DFT (PBEsol) gives tetragonal Al<sub>2</sub>InP<sub>3</sub> in I-4m2 (pressure: 2 GPa) (remark: without LO-TO splitting) a top optical phonon of 438 cm-1.
DFT (PBEsol) predicts that tetragonal InRh<sub>2</sub>Ta<sub>2</sub> in I4/mmm (remark: without LO-TO splitting) has a top optical phonon of 201 cm-1.
DFT (PBEsol) predicts that trigonal Zn<sub>2</sub>CdCu<sub>3</sub>O<sub>6</sub> in P3m1 (remark: doubtful; without LO-TO splitting) has a top optical phonon of 571 cm-1.
rVV10 predicts that CdI2-type VI<sub>2</sub> (-1.5% uniaxial deformation along [1-100]) (remark: without LO-TO splitting) has a top optical phonon of 191 cm-1.
DFT (PBEsol) gives CuAlS2 in P63/mmc (+2.4% uniaxial strain along [11-20]) (remark: without LO-TO splitting) a top optical phonon of 491 cm-1. In the lab, unstrained CuAlS2 (I-42d) shows a highest zone-centre phonon of 446 cm⁻¹ (single crystal, 300 K, Raman scattering).
DFT (PBEsol) predicts that orthorhombic ZrHfAs<sub>2</sub>S<sub>2</sub> in Imm2 (remark: without LO-TO splitting) has a top optical phonon of 319 cm-1.
DFT (PBEsol) gives monoclinic CdZnBeTe<sub>3</sub> in Cc (remark: without LO-TO splitting) a top optical phonon of 452 cm-1.
DFT (PBEsol) predicts that RhB in P63/mmc (remark: without LO-TO splitting) has a top optical phonon of 593 cm-1.